Simulation summary

| crystal | symmetry | system | functional | remark | result | lab value |
|---|---|---|---|---|---|---|
| 4H-zinc sulfide | - | - | DFT-PBEsol | - | theoretical E$_g$^dir 2.043 eV | band gap 3.85 eV (4H) |
| ScSbTe3 | C2/m | - | PBE+D3(BJ) | - | volumetric mass density 6.341 g/cc; mean nearest-neighbour (NN) spacing 2.937 Å; unit-cell edge length a 14.07 Å; unit cell dimension b 4.034 Å; unit-cell parameter c 10.18 Å; cell angle beta (conventional cell) 94.84 ° | - |
| orthorhombic Sr$_2$BiNbO$_6$ | Pmm2 | - | DFT-PBEsol | doubtful | hole effective mass m$_h$* harmonically averaged over directions 1.141 m0 | - |
| KSrNbBiO6 | F-43m | - | DFT-PBEsol | - | ΔE$_f$ -2.16 eV atom⁻¹ | - |
| cubic RbPbBr3 | Pm-3m | at 6 GPa | WC | - | hole effective mass m$_h$* harmonically averaged over directions 0.062 m0 | - |
| trigonal TiTaNb$_2$N$_4$ | P3m1 | - | PET-MAD-S 1.6 (machine-learned potential) | - | mean atomic volume 10.4 Å^3/atom | - |
| WSnS4 | P3m1 | on the lattice of WSnSe4 | rev-vdW-DF2 | - | electronic density of states near the Fermi level (within about 0.2 eV) 0.304 states/eV per atom | - |
| HfSi | Cmmm | - | DFT-r2SCAN | - | theoretical VBM–CBM gap 0.00 eV | - |
| boron nitride (BN) | - | freestanding sheet | DFT-PBE | - | unit-cell edge length a 2.513 Å; mean nearest-neighbour (NN) spacing 1.451 Å; z$_{max}$ − z$_{min}$ of the atomic positions 0.000 Å | - |
| monoclinic WMoO$_6$ | Pm | (001) plane strained biaxially by +1% | PBE0@PBE | - | theoretical VBM–CBM gap 3.81 eV | - |
| cubic Ba$_2$PbHfO$_6$ | Fm-3m | - | DFT-r2SCAN | without LO-TO splitting | highest-frequency Γ mode without LO–TO splitting 766 cm^-1 | - |
| Sb | R-3m | - | r²SCAN+D4 | - | mean atomic volume 29.0 Å^3/atom | Sb (Pm-3m): volume 31.55 Å³/atom (diffraction) |